First-principles data

* Si2CGe [P3m1], biaxially strained by +1% in the (0001) plane: PBEsol atomic volume 15 Å3/atom
* lanthanum aluminate [P3m1]: LDA calculated direct gap E_g,dir 2.378 eV [measured: LaAlO3 (R-3c): band gap = 5.6 eV (single crystal, optical measurement)]
* Ga5InAs5Sb [P3m1], biaxially strained by +2.4% in the (0001) plane: r2SCAN total energy per atom referenced to zero strain 12.41 meV per atom, ⟨σ_∥⟩ (tension positive) 3.260 GPa
* Zn5NiMn4 [Cmmm], biaxially strained by +1% in the (001) plane: PBEsol density of states within about 0.2 eV of the Fermi energy 0.633 states/eV per atom, electron spin polarization in an energy window around E_F -44.84 %, largest atomic spin magnetic moment 2.725 μB, total energy per atom referenced to zero strain 0.284 meV per atom, ⟨σ_∥⟩ (tension positive) 0.531 GPa
* rutile SnO2 [P42/mnm], +1% biaxial strain in the (001) plane: LDA lattice parameter a 4.778 angstrom, cell parameter along the c axis 3.177 angstrom, crystal density 6.903 g cm⁻³, avg. NN distance r_NN 2.059 angstrom, d_min(O–first shell) 2.059 angstrom, maximum first-shell O–neighbour separation r_max 2.067 angstrom [measured: unstrained SnO2 (P42/mnm): a = 4.737, c = 3.186 Å (powder, Guinier X-ray diffraction); unstrained SnO2 (cassiterite, P42/mnm): density = 6.95 g/cm³ (single crystal)]
* cubic BaZrO3 [Pm-3m], +0.8% biaxial strain in the (110) plane: GW (G0W0 from PBE) calculated direct gap E_g,dir 4.672 eV [measured: unstrained BaZrO3 (cubic perovskite, Pm-3m): smallest direct gap = 5.3 eV (Γ-Γ)]
* rhenium hexachloride [R-3], uniaxially strained by -3% along [0001], zero transverse strain: LDA (remark: doubtful) total energy per atom referenced to zero strain 4.059 meV per atom, applied uniaxial stress (σ > 0 for tension) -2.239 GPa
* HfSiO4 [Cmmm], at 3 GPa: GW (G0W0 from PBE) calculated bandgap 3.8 eV [measured: HfSiO4 (amorphous) at ambient pressure: band gap = 6.0 eV]
* Pd6InBBi [P-6]: LAK density of states within about 0.2 eV of the Fermi energy 0.306 states/eV per atom
* tantalum trialuminide [I4/mmm], in the unit cell of VAl3: r2SCAN B_0 195 GPa
* AlGa3In2N6 [P3m1], biaxially strained by +0.8% in the (11-20) plane: PBE CBM effective mass 0.09 m0
* C40 chromium disilicide, +1.2% [0001] uniaxial strain: LDA CBM effective mass 0.77 m0 [measured: unstrained CrSi2 (C40, P6222): electron mass = 20.2 m_e (density-of-states)]
* TaGaCGe [P3m1]: PBEsol (remark: doubtful) ΔE_f 0.6 eV per atom
* ordered PtCoGe0.5Si1.5 [Pm]: PBE density of states within about 0.2 eV of the Fermi energy 0.248 states/eV per atom
* AlB4N3Sb2 [Cm]: r2SCAN+D3(BJ) average distance from the Sb site to the atoms in its nearest-neighbour shell 2.115 angstrom
* HfSSe, sheet: PBE+SOC calculated direct gap E_g,dir 0.551 eV